DFT results

## hexagonal NaSr2AsI2 (No. 187)
rSCAN results
average volume per atom: 35.9 A^3/atom

## NiO (R-3m), +2% biaxial strain in the (0001) plane
rigid-ion Morse (force field) results
average volume per atom: 9.4 A^3/atom
measured: unstrained NiO (Fm-3m): volume = 9.08 Å³/atom (diffraction)

## orthorhombic BiTaSe4 (No. 65)
PW91 results
remark: doubtful: it includes the strain energy of another functional's geometry
E_f: -0.35 eV atom⁻¹

## hexagonal HfWN2 (No. 187)
vdW-DF-cx results
elastic constant C13: 209.5 GPa
elastic constant C33: 460.2 GPa
elastic constant C44: 163.0 GPa
VRH Poisson's ratio: 0.277
longitudinal sound velocity v_l (polycrystalline): 5.960 km/s
transverse wave speed c_T in a polycrystalline solid: 3.312 km/s

## orthorhombic ordered Hf0.75Zr0.25S2 (No. 25)
PBE results
ρ_calc: 5.950 g/cm3
mean distance to the closest neighbouring atom: 2.531 angstrom
length of lattice vector a: 4.388 angstrom
cell parameter along the b axis: 8.761 angstrom
unit-cell edge length c: 6.411 angstrom
⟨d_NN⟩ (S site, 2-fold coordination): 2.535 angstrom

## TiNb5W2C4 (Pm), +1.6% uniaxial strain along [001]
PET-MAD-S 1.6 (machine-learned potential) results
average volume per atom: 13.6 A^3/atom

## trigonal ordered MoSe1.5Te0.5 (No. 156)
PBE0@PBE results
theoretical minimum direct band gap: 2.264 eV
measured: MoSe1.5Te0.5 (alloy, P63/mmc): optical gap = 1.42 eV (1 layer, photoluminescence peak)

## monoclinic CdHg2Te3 (No. 5), +0.75% uniaxial strain along [100]
HSE06@PBE results
theoretical minimum direct band gap: 1.010 eV

## orthorhombic Na4SbNbAs4 (No. 23)
PET-MAD-S 1.6 (machine-learned potential) results
average volume per atom: 27.9 A^3/atom

## Hg4PbSiP4 (Amm2)
PBEsol results
length of lattice vector a: 9.512 angstrom
cell parameter along the b axis: 3.217 angstrom
unit-cell edge length c: 15.15 angstrom
ρ_calc: 8.320 g/cm3
mean distance to the closest neighbouring atom: 2.469 angstrom
minimum first-shell coordination distance d_min of P: 2.166 angstrom

## orthorhombic TaNb2N3 (No. 38), -1% uniaxial strain along [100]
PBE results
electronic DOS in a window of about ±0.4 eV centered on the Fermi energy: 0.203 states/eV per atom
strain-induced change in total energy: 1.887 meV atom⁻¹
uniaxial stress σ (positive in tension): -5.564 GPa

## monoclinic ordered Si0.5Ge2.5N4 (No. 9), -1.6% biaxial strain in the (001) plane
PBEsol results
longest Si–X distance (X = first-shell neighbor): 1.746 angstrom
lattice strain Δd/d_0 of the (001) planes: 1.070 %

## tetragonal MnAgAl2 (No. 123)
MACE-MPA-0 (machine-learned potential) results
E_f: -0.18 eV atom⁻¹

## rhombohedral CoAlO3 (No. 148)
PBEsol results
remark: doubtful
static dielectric constant: 12.6

## BaCaNb2O6 (P4/mmm)
SevenNet-l3i5 (machine-learned potential) results
remark: without LO-TO splitting
highest phonon wavenumber at q = 0 (without LO–TO splitting): 623 cm-1

## tetragonal Ba2ZrTe4 (No. 139), -1.6% biaxial strain in the (001) plane
PBEsol results
average volume per atom: 36.6 A^3/atom

## trigonal Mo4GaCP2 (No. 164)
PBEsol results
remark: doubtful: it includes the strain energy of another functional's geometry
E_f: -0.30 eV atom⁻¹

## monoclinic ordered W0.5Mo0.5STe (No. 8), -0.75% biaxial strain in the (100) plane
rev-vdW-DF2 results
average volume per atom: 22.1 A^3/atom

## rhombohedral ScHfC2 (No. 166)
PBEsol results
E_f: -0.65 eV atom⁻¹

## rock-salt InN (Fm-3m), on the lattice of ZrN
CHGNet 0.3.0 (machine-learned potential) results
G_Hill: 41.44 GPa
Hill Young's modulus E_H: 117.0 GPa
elastic constant C11: 281.9 GPa
elastic constant C12: 188.8 GPa
elastic constant C44: 38.36 GPa
VRH Poisson's ratio: 0.411

## monoclinic La2Cu2ZnSn (No. 7)
PET-OMat-S (machine-learned potential) results
compression modulus: 51 GPa

## hexagonal Be5Hf (No. 191)
vdW-DF-cx results
remark: doubtful: the result may have an error that comes from the set-up or the analysis
G_Hill: 116.8 GPa
Hill Young's modulus E_H: 288.7 GPa
elastic constant C11: 283.4 GPa
elastic constant C12: 162.9 GPa
elastic constant C13: 97.42 GPa
elastic constant C33: 360.2 GPa

## WTi2VO8 (C222)
SevenNet-0 (machine-learned potential) results
remark: doubtful: it relaxed to a cell whose proportions differ from the given one's by over 8%
average volume per atom: 12.3 A^3/atom

## tetragonal LaCo2As2 (No. 139)
PBEsol results
total magnetic moment per atom: 0.33 Bohr magnetons per atom
measured: net moment = 0.176 μB/atom (with 1.98 Co atoms per formula unit, at 10 K, from the magnetisation in a field, on a polycrystal)